| formula | space group | system | functional | calculated band-gap energy [eV] | expt. |
|---|---|---|---|---|---|
| trigonal Bi₇AsSe₄ | P3m1, No. 156 | [1-100]–[0001] shear strain: +3% | r²SCAN+rVV10 | 0.00 | - |
| GaN | - | 2D sheet | HSE06@PBE | 3.57 | - |
| ReSTe | - | 2D sheet | PBEsol+SOC | 0.00 | - |
| tetragonal CuZnO₂ | P-4m2, No. 115 | - | WC | 0.00 | - |
| trigonal Al₃As₂Sb | P3m1, No. 156 | - | PBE0 | 2.09 | - |
| rhombohedral ordered GaP₀.₂As₀.₈ | R3m, No. 160 | +1.5% (0001) biaxial strain | TPSS | 0.60 | unstrained GaP0.2As0.8 (alloy, F-43m): band gap = 1.65 eV (300 K, direct, electroreflectance) |
| LaSc2S4I | P4/mmm | - | HSE | 1.52 | - |
| Y2InGaS6 | P-6m2 | at 3 GPa | HSE06@PBE | 1.35 | - |
| rhombohedral TlBiS₂ | R-3m, No. 166 | - | r²SCAN | 0.72 | band gap = 0.4 eV |
| rhombohedral Ag₂TaNbO₆ | R3, No. 146 | +2% biaxial strain parallel to (0001), zero out-of-plane strain | HSE06@PBE | 3.95 | - |
| SnGeO4 | Cmmm | - | HSE06@PBE | 2.35 | - |
| monoclinic ordered Ga₀.₂₅Al₀.₇₅N | C2/m, No. 12 | +2% (001) biaxial strain | HSE06@PBE | 3.69 | Ga0.25Al0.75N (alloy, wurtzite, P63mc): band gap = 5.25 eV (film, 300 K, deep-UV photoluminescence) |
| monoclinic Y₆InAlN₈ | C2/m, No. 12 | uniaxial strain ∥ [100]: -0.75% | HSE06+D3(BJ)-ATM | 1.64 | - |
| CuPt-ordered GaP₀.₅As₀.₅ | - | under uniaxial strain of +3% in the [0001] direction, other dimensions fixed | HSE06@PBE | 1.13 | unstrained GaP0.5As0.5 (alloy, F-43m): band gap = 2.0 eV (300 K) |
| rhombohedral ordered Ga₀.₅Al₁.₅O₃ | R3, No. 146 | +2.4% biaxial strain parallel to (0001), zero out-of-plane strain | GGA-PBE | 3.94 | Ga0.5Al1.5O3 (alloy, R-3c): band gap = 7.88 eV (film, XPS energy-loss onset) |
| SnSi3C4 | P-43m | at 8 GPa | GW (G0W0@PBE) | 2.50 | - |
| WMoO6 | P4cc | -1.6% biaxial strain in the (001) plane | HSE06@PBE | 2.59 | - |
| monoclinic ZrVSe₂Te₂ | Pm, No. 6 | [010]–[001] shear strain: +6.75% | LDA | 0.00 | - |
| TaTiCrC | P-3m1 | - | GGA-PBE | 0.00 | - |
| cubic MgCu₃O₄ | P-43m, No. 215 | at p = 16 GPa | MS2 | 0.00 | - |
| cubic SrRuO₃ | - | - | r²SCAN | 0.00 | SrRuO3 (Pnma): band gap = 0 eV (a metal, no gap) |
| monoclinic Mo₄S₅SeTe₂ | Cm, No. 8 | -0.75% (100) biaxial strain | PBE0@PBE | 1.94 | - |
| tungstenite (WS₂) | P6₃/mmc, No. 194 | - | rev-vdW-DF2 | 0.96 | band gap = 1.35 eV (layer-type) |
| Ni3Ga | Pm-3m | on the lattice of Ni3Si | GGA-PBE | 0.00 | unstrained Ni3Ga (Cu3Au type, Pm-3m): band gap = 0 eV (a metal, no gap) |